Computed values

G0W0 from r2SCAN gives Ba2ScVO6 (Fm-3m) a calculated direct–fundamental quasiparticle gap difference (G₀W₀, electron–hole interaction neglected) of 0.06 eV.

DFT-r2SCAN predicts that double perovskite Ba2MgTeO6 has a shear elastic modulus of 80 GPa and a Young's modulus of 198 GPa.

DFT-r2SCAN predicts that Li2Sr2MnN4 (C2/c) has a calculated band gap of 0.00 eV.

DFT-PBE gives Mg2Ir5SiB2 (P4/mbm) a magnetization M of 0.00 μB per atom.

optB86b-vdW gives Na2HoScO4 (R-3m) a heat of formation of -2.99 eV/atom.

DFT-r2SCAN gives CeFe5Rh10 (I4/mmm) a density of 10.65 g/cc, an E_coh per atom of 5.32 eV/atom and a density of states at the Fermi level of 0.743 per eV per atom.

DFT-r2SCAN gives As2Te2Se (Cm) a magnetization M of 0.00 μB per atom.

r2SCAN+U predicts that BaYCo2O5 (P4mm) has a heat of formation of -2.39 eV/atom. When BaYCo2O5 (P4/mmm) is measured, the formation enthalpy is -2044 kJ/mol (with 5.018 oxygen atoms per formula unit, at 298 K, by solution calorimetry).

DFT-r2SCAN predicts that Ba2TaO3(BO3) (Cmc21) has a heat of formation of -3.14 eV/atom.

DFT-r2SCAN predicts that BeB2S4 (I-4) has a calculated band gap of 2.72 eV.

DFT-PBE predicts that CsBa2Nb3O10 (P4/mmm) has a heat of formation of -2.79 eV/atom.

r2SCAN+rVV10 gives CuAuI2 (Cmme) a calculated band gap of 1.43 eV.

DFT-PBE predicts that AlSiN2H (Pca21) has a mean atomic volume of 12.6 Å^3/atom.

DFT-r2SCAN gives ScNiAl2 (Cmcm) a density of 4.15 g/cc, a ΔE vs. competing phases of -53 meV per atom, an E_coh per atom of 4.65 eV/atom and a density of states at the Fermi level of 0.40 per eV per atom.

DFT-PBE predicts that BaSb2 (P21/m) has a magnetization M of 0.00 μB per atom.

r2SCAN+U+rVV10 predicts that Ag3Pd2Mo2Cl13 (P-1) has a mean atomic volume of 23.2 Å^3/atom.

DFT-HSE06 predicts that TiO2 (P42/nmc) has a calculated E_g (direct) of 4.10 eV. In the lab, TiO2 (anatase, I41/amd) shows a smallest direct gap of 3.5 eV.

DFT-r2SCAN predicts that Rb2HgS2 (Ibam) has a magnetization M of 0.00 μB per atom.

DFT-r2SCAN predicts that HfCrC (P4/nmm) has a heat of formation of -0.62 eV/atom.

DFT-r2SCAN gives YNi3As2 (C2/m) a mean atomic volume of 14.7 Å^3/atom.

r2SCAN+U gives NaAlCrF6 (P-421m) a density of 3.27 g/cc and a ΔE vs. competing phases of 48 meV per atom.

DFT-r2SCAN predicts that TaVGeC (P-6m2) has a magnetization M of 0.00 μB per atom.

r2SCAN+rVV10 predicts that RbCoAlAs2 (P42/mmc) has a largest local moment of 1.97 μB, a μ_0M_s of 0.00 T and a lowest energy among non-FM spin configurations, referenced to FM of -152 meV per magnetic atom.

DFT-r2SCAN gives ZrAs2O6F2 (P-3) a mean atomic volume of 16.0 Å^3/atom.

DFT-HSE06 gives CaCu2O2 (I-42d) a calculated E_g (direct) of 3.07 eV.

DFT-PBE predicts that Ti3V2Ir2Ge (P-4m2) has a magnetization M of 0.49 μB per atom.

DFT-r2SCAN gives TaRuSi (Ima2) a density of 11.82 g/cc, an E_coh per atom of 6.99 eV/atom and a density of states at the Fermi level of 0.585 per eV per atom.

r2SCAN+rVV10 gives Th2BrCl7 (Imm2) a magnetization M of 0.00 μB per atom.

DFT-r2SCAN gives Eu3FeO6 (Cmc21) (remark: the magnetic order is undecided) a magnetization M of 1.30 μB per atom.

r2SCAN+rVV10 gives Sn2P2S6 (P-31c) a mean atomic volume of 24.9 Å^3/atom. Experimentally, Sn2P2S6 (P21/c) has a volume of 22.66 Å³/atom (diffraction).

DFT-PBE predicts that TiMoC2 (R-3m) has a shear elastic modulus of 207 GPa and a Young's modulus of 504 GPa.

DD-r2SCANH with spin-orbit coupling gives KAu3S2 (P-3m1) a calculated band gap of 2.18 eV.